First-principles data

We ran r²SCAN on BaMg(SO4)2 (R-3) and found that its mean atomic volume is 13 Å³ per atom.
In the lab, BaMgF4 (Cmc21) shows a volume of 14.53 Å³/atom (250 K, diffraction). We ran r²SCAN on BaMgF₄ (No. 63) and found that its mean atomic volume is 14 Å³ per atom.
We ran r²SCAN on LuCuAs2 (P4/nmm) and found that its mean atomic volume is 18 Å³ per atom.
We ran r²SCAN on Cu2Cr3TiS8 (R-3m) and found that its mean atomic volume is 17 Å³ per atom.
When Li₂SrNiH₆ (No. 12) is calculated with r²SCAN, the mean atomic volume is 10 Å³ per atom.
We ran r2SCAN+rVV10 on Li2UBr6 (P-31c) and found that its mean atomic volume is 28 Å³ per atom.
When La₂SnS₅ (No. 55) is calculated with r²SCAN, the mean atomic volume is 23 Å³ per atom.
We ran r²SCAN on Rb₃GaO₃ (No. 12) and found that its mean atomic volume is 20 Å³ per atom.